| Formula | Symmetry | Case | Theory | Remark | Result | expt. |
|---|---|---|---|---|---|---|
| silver tetrafluoroaurate (AgAuF₄) | I4/mcm | - | SevenNet-l3i5 (machine-learned potential) | - | mean atomic volume 16 Å3/atom | volume = 15.12 Å³/atom (diffraction) |
| CuAu-ordered AlGaN2 | P-4m2 | +2% biaxial strain in the (001) plane, other dimensions held | PET-MAD-S 1.6+D3(BJ) (machine-learned potential) | - | E(ε) − E(0) 11.77 meV/atom; average in-plane stress (tensile positive) 8.385 GPa | - |
| ilmenite-type zinc metagermanate | - | +1% uniaxial strain along [1-100] | PET-OMat-S (machine-learned potential) | - | mean atomic volume 10 Å3/atom | - |
| PtNi₃Al₄ | P4/mmm | - | rSCAN | doubtful: it includes the strain energy of another functional's geometry | formation enthalpy -0.8 eV atom⁻¹ | - |
| ordered In₀.₇₅Al₀.₂₅N | R3̄m | - | MACE-MPA-0 (machine-learned potential) | - | mean atomic volume 12 Å3/atom | - |
| SnWS3Se | P3m1 | - | r2SCAN+rVV10 | - | density of states N(E) averaged over approximately EF ± 0.2 eV 0.196 states/eV per atom | - |
| C14 Laves phase NbFe₂ | - | +2.25% shear strain between [0001] and [1-100] | DFT-PBEsol | - | net spin moment 0.7 μ_B/atom | - |
| BaS | P63/mmc | started as wurtzite | DFT-r2SCAN | - | formation enthalpy -2.3 eV atom⁻¹ | BaS (Fm-3m): formation enthalpy = -460 kJ/mol (298 K, tabulated standard enthalpy) |
| ordered RuGe₀.₂₅Si₀.₇₅ | R3 | - | GW (G₀W₀@PBE) | - | calculated E_gap 0.4 eV | - |
| Fe₃Mn₂Si₃ | Ibam | - | DFT-PBE | - | formation enthalpy -0.4 eV atom⁻¹ | - |
| NiCl2 | - | sheet, +1.2% biaxial strain in its plane | DFT-PBE | - | calculated E_gap 1.2 eV | - |
| ordered Ge₀.₅Si₂.₅N₄ | Pm | -1.6% uniaxial strain along [100] | DFT-PBE | - | lattice parameter a 7.594 Å; b-axis length 2.960 Å; c-axis length 7.751 Å; theoretical density 3.550 g cm⁻³; average nearest-neighbor distance 1.746 Å; min. Si–1NN distance 1.725 Å | - |